| formula | symmetry | system | experimental value | functional | remark | computed band gap [eV] |
|---|---|---|---|---|---|---|
| tetragonal MoW8 | I4/mmm, tetragonal | (110) facet, d_slab = 6.7 Å | - | HSE | - | 0.00 |
| delta-Al3Pd2 | P-3m1, trigonal | (10-10) facet, d_slab = 10.9 Å | - | HSE | - | 0.00 |
| monoclinic Pt2SnO6 | C2/m, monoclinic | - | - | GGA-PBEsol | - | 1.54 |
| CdSnSb2 | I-42d | (110) surface, 18.4 Å film | - | HSE | - | 0.63 |
| Cd4ZnSTeSe3 | C2 | - | - | GGA-PBEsol | - | 0.52 |
| triclinic Pb3TeSeBr2 | P-1, triclinic | - | - | evGW@r2SCAN | - | 1.55 |
| Mg2Cd3S5 | I-4m2 | (100) surface, 4.1 Å film | - | HSE12s | - | 3.52 |
| PbGeAs4Te8 | Cm | - | - | HSE | doubtful: the gap is so narrow that the bands may be crossed or inverted | 0.04 |
| Au3Rh2Y3 | - | slab cut parallel to the (10-10) plane, around 12 Å in thickness, indices relative to the ordered structure's axes, outermost Rh exchanged for Ru | - | HISS | - | 0.00 |
| Li2MgSnS4 | Pc | - | - | r2SCAN+D3(BJ) | - | 3.06 |
| LaZrSi | P4/nmm | - | - | HSEsol | - | 0.00 |
| monoclinic FeCaBaN2 | C2/m, monoclinic | (010) facet, d_slab = 9.9 Å | - | GGA-PBEsol | not the ground state | 0.00 |
| hexagonal SnCdS2 | P6_3mc, hexagonal | (11-20) facet, d_slab = 6.0 Å | - | HISS | - | 2.73 |
| Li4CuNBr2 | Immm | (100) surface, 3.6 Å film | - | HISS+SOC | - | 3.44 |
| Nb5V3Pd | Imm2 | - | - | WC | - | 0.00 |
| tetragonal Ga3NP2 | I-4m2, tetragonal | (100) facet, d_slab = 7.3 Å | - | HSEsol | - | 1.31 |
| tetragonal Ti2GeO6 | P4_2/mnm, tetragonal | (001) facet, d_slab = 8.8 Å | - | HSE | - | 3.22 |
| triclinic AuTa2 | P-1, triclinic | - | - | HSE | - | 0.00 |
| Sn3NiPt2La3 | - | slab cut parallel to the (10-10) plane, around 13 Å in thickness, indices relative to the ordered structure's axes, outermost La exchanged for Y | - | HISS | - | 0.00 |
| monoclinic Ga2Cs2As2O | C2/m, monoclinic | (110) facet, d_slab = 3.8 Å | - | GGA-PBEsol | - | 1.36 |
| trigonal Al2In2AsSb3 | P3m1, trigonal | (11-20) facet, d_slab = 4.4 Å | - | HSE | - | 2.17 |
| tetragonal Ni2PtMo | I4/mmm, tetragonal | (100) facet, d_slab = 9.3 Å | - | r²SCAN | - | 0.00 |
| AgCuS | Pnma | - | AgCuS (room-temperature orthorhombic (beta), Cmc21): band gap 1.25 eV (powder, 300 K, diffuse reflectance) | r²SCAN | - | 0.65 |
| rhombohedral MoAg2Br6 | R-3, rhombohedral | - | - | HSE | doubtful | 0.30 |